Simulation summary

SbGaSe2S [Pm] by r²SCAN+rVV10 (remark: doubtful: it includes the strain energy of another functional's geometry) → ΔE_f -0.43 eV atom⁻¹
nickel monoaluminide, (001) slab, ~10 Å thick, indexed on the ordered crystal's axes by DFT-PBE → N(E) within ~0.2 eV of E_F 0.581 states/eV per atom
MgZn3O4(010) surface [Cm, monoclinic], d_slab = 6.5 Å by DFT-PBEsol → calculated minimum direct band gap 1.811 eV [measured: MgZn3O4 (alloy, P63mc): band gap 3.83 eV (film, optical absorption)]
Ba3Au2 [R-3, rhombohedral], neutral C interstitial (C_i), 30 atoms per supercell by DFT-r2SCAN → N(E) within ~0.4 eV of E_F 0.779 states/eV per atom
CuPt-ordered InGaSb2 [R3m], Sn substituting for In, 14.3% Sn by DFT (LDA) → lattice parameter a 4.420 Å, unit cell dimension c 21.75 Å, average distance from the dopant site to its 4 nearest neighbors 2.794 Å, ΔV_atom/V_atom 0.999 %
Sn2GeSe6 [P-31m, trigonal], two-dimensional (2D) nanosheet, 2-layer stack by r²SCAN+D3(BJ) → mean nearest-neighbor separation 2.605 Å, geometric thickness (center to center of the outermost atoms) 9.323 Å, average layer-to-layer distance 6.233 Å
HfTiV2O8 [Pm, monoclinic] by DFT-r2SCAN (remark: doubtful: it includes the strain energy of another functional's geometry) → ΔE_f -3.01 eV atom⁻¹
Mg2Hg [Pnma] by DFT (LDA) → volume 19.4 A^3/atom [measured: volume 21.05 Å³/atom (diffraction)]
t-zirconia, Ta replacing Zr (Ta_Zr), Ta doping level: 12.5% by DFT-PBEsol → lattice parameter a 3.587 Å, unit cell dimension c 5.139 Å, average distance from the dopant site to its 4 nearest neighbors 1.991 Å, ΔV_atom/V_atom -0.729 %
TiVO4 [Cmmm, orthorhombic], neutral O self-interstitial (O_i), 24-atom supercell, elemental reference states by DFT (LDA) → formation enthalpy 0.49 eV
CoNiSi [F-43m, cubic], Fe replacing Ni (Fe_Ni), 1 in every 8 substituted by DFT-PBEsol → N(E) within ~0.4 eV of E_F 1.155 states/eV per atom, DOS spin polarization near E_F -50.39 %
AgAl6(11-20) surface [R-3, rhombohedral], d_slab = 7.5 Å by DFT-PBE (remark: doubtful: it includes the strain energy of another functional's geometry) → surface energy per unit area 0.90 J/m^2
BiSbSe2Te [R3m, rhombohedral] by DFT (LDA) → harmonic mean of the directional hole effective masses 0.295 m0
HZO [I-4m2, tetragonal], neutral O vacancy (V_O) (next to 1 Hf and 2 Zr), 30 atoms per supercell by HSE06@PBE → calculated widest gap in the density of states around E_F 3.898 eV, calculated HOMO-LUMO gap 2.070 eV
Cd2GeSiO6 [R3, rhombohedral], Sb replacing Si (Sb_Si), 1 in every 4 substituted by r²SCAN+D3(BJ) → substitutional energy 5.22 eV
Hf2TaS5Se [Cm, monoclinic], two-dimensional (2D) nanosheet, 1-layer-thick film by PBE+D3(BJ) → cleaving energy 0.45 J/m^2